First-principles data

Si2CGe [R3m] (-0.75% uniaxial strain along [11-20]) was studied in DFT (PBE), where its lattice parameter a equals 3.432 Å, its c equals 17.99 Å, its D_calc equals 3.830 g/cm3, its nearest-neighbor distance averaged over all atoms equals 2.041 Å, its distance from carbon to the closest atom in its first coordination shell equals 1.913 Å and its d_max from C to its first coordination shell equals 2.054 Å.
NbAg [P4/mmm] (+1.5% biaxial strain in the (001) plane) was studied in DFT (PBEsol), where its lattice parameter a equals 2.783 Å, its c equals 4.380 Å, its D_calc equals 9.824 g/cm3, its nearest-neighbor distance averaged over all atoms equals 2.783 Å, its distance from silver to the closest atom in its first coordination shell equals 2.783 Å and its d_max from Ag to its first coordination shell equals 2.945 Å.
ordered Ga0.5Al0.5Sb [P3m1, trigonal] was studied in DFT (PBEsol), where its lattice parameter a equals 4.329 Å, its c equals 7.131 Å, its D_calc equals 4.881 g/cm3, its nearest-neighbor distance averaged over all atoms equals 2.655 Å, its distance from gallium to the closest atom in its first coordination shell equals 2.654 Å and its d_max from Ga to its first coordination shell equals 2.656 Å.
intermetallic CuSn4 [Ccce, orthorhombic] ((010)-plane biaxial strain: -3%) was studied in DFT (PBEsol), where its lattice parameter a equals 6.100 Å and its c equals 6.092 Å.
Cs2Cd3N2Se [P6/mmm] was studied in DFT (PBE) (remark: doubtful), where its lattice parameter a equals 7.000 Å.
Within PBE+D3(BJ), ordered In0.25Ga0.75Te0.25Se0.75 [P3m1, trigonal] ((0001)-plane biaxial strain: -1.5%) is found to have a lattice parameter a of 3.854 Å, a c of 16.47 Å, a D_calc of 5.397 g/cm3, a nearest-neighbor distance averaged over all atoms of 2.533 Å, a distance from tellurium to the closest atom in its first coordination shell of 2.620 Å and a d_max from Te to its first coordination shell of 2.620 Å.
Within rev-vdW-DF2, Pb2SSe [P4/nmm] (started as P4/nmm) is found to have a lattice parameter a of 4.290 Å, a c of 12.16 Å, a D_calc of 7.800 g/cm3, a nearest-neighbor distance averaged over all atoms of 2.989 Å and a smallest separation between any lead atom and another atom of 2.962 Å.
Within DFT (PBEsol), niobium molybdenum boride (NbMoB4) [Pmmm, orthorhombic] is found to have a lattice parameter a of 3.053 Å, a lattice parameter b of 3.287 Å, a c of 5.292 Å, a D_calc of 7.259 g/cm3 and a nearest-neighbor distance averaged over all atoms of 1.971 Å.
InB7N8 [Amm2, orthorhombic] (P = 2 GPa) was studied in rev-vdW-DF2, where its lattice parameter a equals 2.591 Å, its lattice parameter b equals 12.27 Å, its c equals 9.359 Å, its D_calc equals 3.378 g/cm3, its nearest-neighbor distance averaged over all atoms equals 1.479 Å and its distance from nitrogen to the closest atom in its first coordination shell equals 1.346 Å.
Within DFT (PBE), Sc2InAlN4 [P2/m] is found to have a lattice parameter a of 5.405 Å, a lattice parameter b of 3.188 Å, a c of 5.519 Å, a D_calc of 5.332 g/cm3, a nearest-neighbor distance averaged over all atoms of 2.196 Å and a ∠(a, c) of the conventional cell of 109.5 deg.
Within DFT (PBEsol), Mo6PbS8 [R-3] (-1.2% biaxial strain in the (0001) plane) is found to have a lattice parameter a of 8.972 Å, a c of 11.51 Å, a D_calc of 6.450 g/cm3, a nearest-neighbor distance averaged over all atoms of 2.419 Å, a distance from molybdenum to the closest atom in its first coordination shell of 2.371 Å and a d_max from Mo to its first coordination shell of 2.762 Å. Measurements on unstrained Mo6PbS8 (Chevrel, R-3) find a density of 6.18 g/cm³. Measurements on unstrained Mo6PbS8 (R-3) find a = 9.2, c = 11.43 Å.
Ge2SiN4 [I-42d, tetragonal] ((001)-plane biaxial strain: -3.6%) was studied in DFT (PBEsol), where its lattice parameter a equals 6.515 Å, its c equals 6.920 Å, its D_calc equals 5.187 g/cm3, its nearest-neighbor distance averaged over all atoms equals 1.770 Å, its distance from germanium to the closest atom in its first coordination shell equals 1.840 Å and its d_max from Ge to its first coordination shell equals 1.849 Å.
indium gallium aluminum phosphide (InGaAlP3) [P3m1, trigonal] ((11-20)-plane biaxial strain: +0.75%) was studied in DFT (PBEsol), where its lattice parameter a equals 3.972 Å, its c equals 19.56 Å, its D_calc equals 3.808 g/cm3, its nearest-neighbor distance averaged over all atoms equals 2.393 Å, its distance from gallium to the closest atom in its first coordination shell equals 2.357 Å and its d_max from Ga to its first coordination shell equals 2.416 Å.
Within DFT (PBE), ordered Sn0.4Si0.6C [Cm, monoclinic] is found to have a lattice parameter a of 10.87 Å, a lattice parameter b of 3.282 Å, a c of 8.097 Å, a D_calc of 5.026 g/cm3, a nearest-neighbor distance averaged over all atoms of 1.951 Å and a ∠(a, c) of the conventional cell of 119.2 deg.
niobium molybdenum sulfide (NbMo3S8) [Imm2, orthorhombic] was studied in PBE+D3(BJ), where its lattice parameter a equals 3.190 Å, its lattice parameter b equals 23.82 Å, its c equals 5.526 Å, its D_calc equals 5.039 g/cm3, its nearest-neighbor distance averaged over all atoms equals 2.408 Å and its distance from niobium to the closest atom in its first coordination shell equals 2.433 Å.
Within DFT (PBEsol), SrAl2ZrO6 [P4/mmm] (at 3 GPa) is found to have a lattice parameter a of 3.662 Å, a c of 7.341 Å, a D_calc of 5.544 g/cm3, a nearest-neighbor distance averaged over all atoms of 1.970 Å, a distance from aluminum to the closest atom in its first coordination shell of 1.816 Å and a d_max from Al to its first coordination shell of 1.855 Å.
Cu [Fm-3m] was studied in DFT (PBE), where its lattice parameter a equals 3.619 Å, its D_calc equals 8.906 g/cm3 and its nearest-neighbor distance averaged over all atoms equals 2.559 Å. In the lab, Cu (Fm-3m) shows a = 3.615 Å (fcc, precise measurement) and a density of 8.93 g/cm³ (wire).
nordenskiöldine (CaB2SnO6) (P = 6 GPa) was studied in DFT (PBEsol), where its lattice parameter a equals 4.838 Å, its c equals 15.59 Å, its D_calc equals 4.358 g/cm3, its nearest-neighbor distance averaged over all atoms equals 1.536 Å, its distance from oxygen to the closest atom in its first coordination shell equals 1.376 Å and its d_max from O to its first coordination shell equals 1.376 Å. Experiment gives CaB2SnO6 (nordenskioldine, dolomite type, R-3) at ambient pressure a density of 4.2 g/cm³ (measured specific gravity). Experiment gives CaB2SnO6 (nordenskiöldine, dolomite type, R-3) at ambient pressure a = 4.862, c = 15.95 Å (X-ray powder diffraction).
Within DFT (PBE), ordered Sc0.25In0.5Ga0.25N [Cmmm, orthorhombic] is found to have a lattice parameter a of 6.460 Å, a lattice parameter b of 12.93 Å, a c of 4.602 Å, a D_calc of 6.918 g/cm3, a nearest-neighbor distance averaged over all atoms of 2.234 Å and a distance from indium to the closest atom in its first coordination shell of 2.279 Å.
Within DFT (PBE), titanium tantalum tungsten nitride (TiTaW2N4) [P3m1, trigonal] (P = 6 GPa) is found to have a lattice parameter a of 3.042 Å, a c of 12.01 Å, a D_calc of 11.26 g/cm3, a nearest-neighbor distance averaged over all atoms of 1.949 Å, a distance from tantalum to the closest atom in its first coordination shell of 1.982 Å and a d_max from Ta to its first coordination shell of 2.099 Å.
ordered Cd0.5Zn0.5SnO2 [Imm2, orthorhombic] (P = 6 GPa) was studied in r2SCAN+D3(BJ), where its lattice parameter a equals 5.355 Å, its lattice parameter b equals 5.546 Å, its c equals 7.817 Å, its D_calc equals 6.856 g/cm3, its nearest-neighbor distance averaged over all atoms equals 2.071 Å and its distance from zinc to the closest atom in its first coordination shell equals 2.003 Å.
Within DFT (PBE), magnesium gold bismuth antimonide (Mg4AuBi2Sb3) [Pm, monoclinic] (+1.2% strain applied along the [100] axis) is found to have a lattice parameter a of 7.527 Å, a lattice parameter b of 4.759 Å, a c of 8.710 Å, a D_calc of 5.750 g/cm3, a nearest-neighbor distance averaged over all atoms of 2.830 Å and a distance from gold to the closest atom in its first coordination shell of 2.656 Å.
ordered Si0.5Ge0.2Sn0.3 [R3m, rhombohedral] (P = 6 GPa) was studied in DFT (PBEsol), where its lattice parameter a equals 3.971 Å, its c equals 49.58 Å, its D_calc equals 4.721 g/cm3, its nearest-neighbor distance averaged over all atoms equals 2.403 Å, its distance from germanium to the closest atom in its first coordination shell equals 2.390 Å and its d_max from Ge to its first coordination shell equals 2.577 Å.
Within DFT (PBE), intermetallic Li2Pd3Ni3 [Pbam, orthorhombic] is found to have a lattice parameter a of 5.426 Å, a lattice parameter b of 13.91 Å and a c of 2.685 Å.
indium monoarsenide ((111)-plane biaxial strain: -1.2%) was studied in DFT (PBEsol), where its lattice parameter a equals 6.059 Å, its D_calc equals 5.668 g/cm3, its nearest-neighbor distance averaged over all atoms equals 2.620 Å, its distance from indium to the closest atom in its first coordination shell equals 2.620 Å, its d_max from In to its first coordination shell equals 2.634 Å and its lattice strain Δd/d0 of the (111) planes equals 0.780 %. When unstrained InAs (cubic, F-43m) is measured, a = 6.058 Å. When unstrained InAs (zincblende, F-43m) is measured, the density is 5.667 g/cm³.
manganese silicon nitride [Pna21, orthorhombic] ((001)-plane biaxial strain: +1.2%) was studied in DFT (PBEsol), where its lattice parameter a equals 5.223 Å, its lattice parameter b equals 6.409 Å, its c equals 5.033 Å, its D_calc equals 4.377 g/cm3, its nearest-neighbor distance averaged over all atoms equals 1.826 Å and its distance from manganese to the closest atom in its first coordination shell equals 2.060 Å. As measured, MnSiN2 (Pna21) has a = 5.271, b = 6.521, c = 5.071 Å (diffraction, on the paper's own axes). As measured, unstrained MnSiN2 (β-NaFeO2 type, Pna21) has a density of 4.22 g/cm³ (directly measured, not X-ray).
Within rev-vdW-DF2, bismuth ruthenium oxide (BiRuO3) [P4mm, tetragonal] is found to have a lattice parameter a of 4.069 Å, a c of 3.879 Å, a D_calc of 9.259 g/cm3 and a nearest-neighbor distance averaged over all atoms of 2.073 Å.
NdNi3Ga2 [P-62m] was studied in DFT (PBE), where its lattice parameter a equals 8.894 Å and its c equals 4.116 Å.
Within DFT (PBEsol), barium tin niobium oxide (Ba3SnNb2O9) [P-3m1, trigonal] is found to have a lattice parameter a of 5.886 Å, a c of 7.636 Å, a D_calc of 6.237 g/cm3, a nearest-neighbor distance averaged over all atoms of 2.170 Å, a distance from oxygen to the closest atom in its first coordination shell of 1.904 Å and a d_max from O to its first coordination shell of 2.117 Å.
Within DFT (PBEsol), ZrSiC2 [P3m1] is found to have a lattice parameter a of 3.306 Å, a c of 16.64 Å, a D_calc of 4.534 g/cm3 and a nearest-neighbor distance averaged over all atoms of 1.989 Å.
HfZrN2 [C2/m] was studied in DFT (PBE), where its lattice parameter a equals 10.75 Å, its lattice parameter b equals 3.226 Å, its c equals 11.16 Å, its D_calc equals 10.38 g/cm3 and its nearest-neighbor distance averaged over all atoms equals 2.267 Å.
ordered SnS0.5Te0.5 [Cm, monoclinic] (-1% strain applied along the [100] axis) was studied in DFT (PBEsol), where its lattice parameter a equals 7.310 Å, its lattice parameter b equals 4.274 Å, its c equals 7.347 Å, its D_calc equals 6.101 g/cm3, its nearest-neighbor distance averaged over all atoms equals 2.940 Å and its distance from tellurium to the closest atom in its first coordination shell equals 3.109 Å.